Computed values

Within GGA-PBEsol, SrMnBi2 in #129 is found to have a largest spin moment on one atom of 3.718 μB. In experiments on SrMnBi2 (I4/mmm), the ordered moment is 3.75 μB (single crystal, for Mn, 10 K, single-crystal neutron diffraction). Within GGA-PBEsol, CdZnSi4O10 in Amm2 is found to have a mean electron effective mass of 0.40 m_e.